First-principles data

We ran r2SCAN on a (101)-oriented Co2SrSb2 surface [I4/mmm] (12.0 Å slab) and found that its D(E) averaged from about 0.2 eV below to about 0.2 eV above E_F is 0.484 states/eV per atom, its DOS spin polarization near E_F is -0.30 % and its highest spin magnetic moment among all atomic sites is 1.801 Bohr magnetons.
We ran HISS+SOC on a (010)-oriented AlLa2Si surface [Amm2] (6.7 Å slab) and found that its D(E) averaged from about 0.2 eV below to about 0.2 eV above E_F is 0.941 states/eV per atom.
We ran WC on a slab cut parallel to the (111) plane of GaTi3 (ca. 9 Å thick) and found that its D(E) averaged from about 0.2 eV below to about 0.2 eV above E_F is 1.514 states/eV per atom.
When a (010)-oriented Al2ZnAu2 surface [Pmmn] (10.8 Å slab) is calculated with PBEsol (remark: doubtful), the D(E) averaged from about 0.2 eV below to about 0.2 eV above E_F is 0.285 states/eV per atom.
We ran PBEsol on Zr4PtCu [I422] and found that its D(E) averaged from about 0.2 eV below to about 0.2 eV above E_F is 1.070 states/eV per atom, its isotropic shear modulus μ (Hill approximation) is 31.00 GPa, its modulus of elasticity (Hill average) is 86.43 GPa, its elastic constant C11 is 189.7 GPa, its elastic constant C12 is 124.8 GPa and its elastic constant C13 is 101.4 GPa.
We ran r²SCAN+rVV10 on a (311)-oriented fluorite-type Sn2Pt surface (9.7 Å slab) and found that its D(E) averaged from about 0.2 eV below to about 0.2 eV above E_F is 0.394 states/eV per atom.
We ran mBEEF on a (100)-oriented GaB2As2Sb surface [Imm2] (5.3 Å slab) and found that its D(E) averaged from about 0.2 eV below to about 0.2 eV above E_F is 0.068 states/eV per atom.
When MgIn2Ga [I-4m2] is calculated with r2SCAN, the D(E) averaged from about 0.2 eV below to about 0.2 eV above E_F is 0.355 states/eV per atom and the Fermi-surface average of v_F is 13.12 10⁵ m/s.
When a slab cut parallel to the (001) plane of NiYMg2 (thickness t ≈ 12 Å (ordered-cell indices), In substitution at the outermost Mg sites) is calculated with r2SCAN, the D(E) averaged from about 0.2 eV below to about 0.2 eV above E_F is 0.707 states/eV per atom.
When a slab cut parallel to the (110) plane of ScLa4 (film thickness ~8 Å, {100}-oriented with respect to the parent cubic axes, Y in place of the outermost La) is calculated with PBEsol, the D(E) averaged from about 0.2 eV below to about 0.2 eV above E_F is 2.336 states/eV per atom.
When a (110)-oriented BiZnCu surface [F-43m] (8.7 Å slab) is calculated with HISS, the D(E) averaged from about 0.2 eV below to about 0.2 eV above E_F is 0.096 states/eV per atom.
We ran r²SCAN+rVV10 on a (110)-oriented Al5Ni2PtCo2 surface [P4/mmm] (6.0 Å slab) and found that its D(E) averaged from about 0.2 eV below to about 0.2 eV above E_F is 0.651 states/eV per atom.
When the (101) surface of Ca4AlSn3 [I4/mcm] (5.3 Å film) is calculated with HSE06, the D(E) averaged from about 0.2 eV below to about 0.2 eV above E_F is 0.540 states/eV per atom.
We ran BLYP+U+SOC on AlB2-type TbB2 and found that its D(E) averaged from about 0.2 eV below to about 0.2 eV above E_F is 0.443 states/eV per atom, its highest spin magnetic moment among all atomic sites is 5.933 Bohr magnetons and its largest single-atom μ_orb (magnitude) is 0.931 Bohr magnetons. Experimentally, it has an ordered moment of 8.3 μB (for Tb, 5 K, neutron powder diffraction).
We ran LDA on a (110)-oriented MoW2Ta surface [F-43m] (11.2 Å slab) and found that its D(E) averaged from about 0.2 eV below to about 0.2 eV above E_F is 0.701 states/eV per atom.
When a (100)-oriented Nb4HfN5 surface [I4/m] (3.5 Å slab) is calculated with PBEsol, the D(E) averaged from about 0.2 eV below to about 0.2 eV above E_F is 0.385 states/eV per atom.
When Mg2HfZn3 [P4/mmm] is calculated with mBEEF, the D(E) averaged from about 0.2 eV below to about 0.2 eV above E_F is 0.367 states/eV per atom.
When MoTa3 [Pmma] is calculated with PBEsol, the D(E) averaged from about 0.2 eV below to about 0.2 eV above E_F is 0.916 states/eV per atom.
When a (10-11)-oriented Ti4C surface [R-3m] (7.7 Å slab) is calculated with vdW-DF-cx, the D(E) averaged from about 0.2 eV below to about 0.2 eV above E_F is 1.085 states/eV per atom.
When a (110)-oriented Ni3Co surface [P4/mmm] (5.2 Å slab) is calculated with r2SCAN, the D(E) averaged from about 0.2 eV below to about 0.2 eV above E_F is 1.152 states/eV per atom, the DOS spin polarization near E_F is -73.57 % and the highest spin magnetic moment among all atomic sites is 2.096 Bohr magnetons.
When AlRu2W [Fm-3m] is calculated with r2SCAN, the D(E) averaged from about 0.2 eV below to about 0.2 eV above E_F is 1.206 states/eV per atom and the Fermi-surface average of v_F is 2.355 10⁵ m/s.
We ran OFR2 on a (10-10)-oriented In3NiMg3Ge2 surface [P-62m] (18.8 Å slab) and found that its D(E) averaged from about 0.2 eV below to about 0.2 eV above E_F is 0.308 states/eV per atom.
When Au2GeSb [Pmmn] is calculated with r2SCAN, the D(E) averaged from about 0.2 eV below to about 0.2 eV above E_F is 0.391 states/eV per atom.
We ran AM05 on ScAg4 [I4/m] and found that its D(E) averaged from about 0.2 eV below to about 0.2 eV above E_F is 0.362 states/eV per atom.
When SnSr4P [P4/mmm] is calculated with HSE06, the D(E) averaged from about 0.2 eV below to about 0.2 eV above E_F is 0.382 states/eV per atom.
When the (010) surface of IrIn [C2/m] (4.4 Å film) is calculated with r2SCAN, the D(E) averaged from about 0.2 eV below to about 0.2 eV above E_F is 0.773 states/eV per atom.
When a (110)-oriented Mo8WNb2 surface [C2/m] (9.3 Å slab) is calculated with r²SCAN+SOC, the D(E) averaged from about 0.2 eV below to about 0.2 eV above E_F is 0.802 states/eV per atom.
We ran r2SCAN on a (100)-oriented Ir4FeRu4 surface [I4/mmm] (8.0 Å slab) and found that its D(E) averaged from about 0.2 eV below to about 0.2 eV above E_F is 1.090 states/eV per atom, its DOS spin polarization near E_F is -8.02 % and its highest spin magnetic moment among all atomic sites is 3.201 Bohr magnetons.
When a (110)-oriented Ni3Pt5Fe2 surface [P4/mmm] (7.6 Å slab) is calculated with r2SCAN, the D(E) averaged from about 0.2 eV below to about 0.2 eV above E_F is 0.950 states/eV per atom, the DOS spin polarization near E_F is -60.08 % and the highest spin magnetic moment among all atomic sites is 3.549 Bohr magnetons.
We ran HISS on a (10-10)-oriented ZnSc6Te2 surface [P-62m] (20.0 Å slab) and found that its D(E) averaged from about 0.2 eV below to about 0.2 eV above E_F is 0.645 states/eV per atom.
We ran HSE06 on GaNiV4 [Cmmm] and found that its D(E) averaged from about 0.2 eV below to about 0.2 eV above E_F is 0.506 states/eV per atom.
When a (100)-oriented FeZr2Si2 surface [P4/mbm] (12.3 Å slab) is calculated with BEEF-vdW, the D(E) averaged from about 0.2 eV below to about 0.2 eV above E_F is 0.690 states/eV per atom.